Simulation summary

| compound | symmetry | system | method | remark | net magnetic moment [μB per atom] | measured |
|---|---|---|---|---|---|---|
| CoGe (cobalt monogermanide) | Pm-3m, no. 221 | - | DFT-r2SCAN | - | 0.44 | - |
| Ta2RuFe | P4/mmm, no. 123 | fixed V2RuFe cell | DFT-r2SCAN | - | 0.33 | - |
| Rb3Mn8O17 | Cm, no. 8 | - | DFT-r2SCAN | - | 0.89 | - |
| W2MnSi | Fm-3m, no. 225 | - | DFT-PBEsol | not the ground state; doubtful | 0.41 | - |
| FePd (iron palladium) | R-3m, no. 166 | under 1.5 GPa pressure | AM05 | - | 1.58 | FePd (alloy, Fm-3m) at ambient pressure: saturation moment per atom = 1.685 μB (magnetic induction) |
| LiNiO2 (lithium nickel oxide) | P4/mmm, no. 123 | +1.5% biaxial strain parallel to (110) | DFT-PBEsol | - | 0.00 | - |
| RbNiI3 | P63/mmc | - | revPBE | - | 0.40 | - |
| MnFePd3Ni3 | P4mm, no. 99 | -0.5% biaxial strain parallel to (001) | DFT (LDA) | - | 1.14 | - |